DFT results

crystal & space group & system & functional & calculated band gap [eV] & expt. \\
\hline
monoclinic HfSnSSe3 & #6 & 2D form, 1 layer & HSE06+D3(BJ) & 0.55 & - \\
monoclinic ordered MoS0.5Se1.5 & #6 & - & rev-vdW-DF2 & 0.00 & - \\
tetragonal Ta4CoSi & #124 & (101)-oriented surface, 7.7 Å film & HSE06 hybrid DFT & 0.00 & - \\
BaIrRhP2 & I-4m2 & - & HISS & 0.00 & - \\
monoclinic GaSe & #12 & 2D form, 1 layer & SOGGA & 1.88 & GaSe (P-6m2): optical gap = 2.4 eV (film, 2 layers, photoluminescence) \\
CsVMo2O8 & - & (10-10)-cut slab, about 15 Å thick & HISS & 2.22 & - \\
trigonal PbRuTeO6 & #149 & (11-20)-oriented surface, 10.5 Å film & HSE03 & 0.76 & - \\
orthorhombic MgZrCo & #63 & - & HSE06 hybrid DFT & 0.00 & - \\
hexagonal KICl2 & #194 & (11-20)-oriented surface, 5.0 Å film & HSE06 hybrid DFT & 3.62 & - \\
Cu3Sn & Pm-3m & (111) surface, 11.0 Å film & HSE06 hybrid DFT & 0.00 & bulk Cu3Sn (Cmcm): band gap = 0 eV (metallic, no gap) \\
tetragonal Zr4CuGa & #124 & (101)-oriented surface, 8.1 Å film & HSEsol & 0.00 & - \\
tetragonal Fe5CoNi4 & #123 & (110)-oriented surface, 3.5 Å film & PBEsol+DMFT & 0.00 & - \\